DFT results

In the lab, Pt2KS3 (R-3m) shows a volume of 22.63 Å³/atom (diffraction). According to HSE06, Pt2KS3 [R-3m, no. 166] has a cell volume per atom of 23.5 Å³ per atom.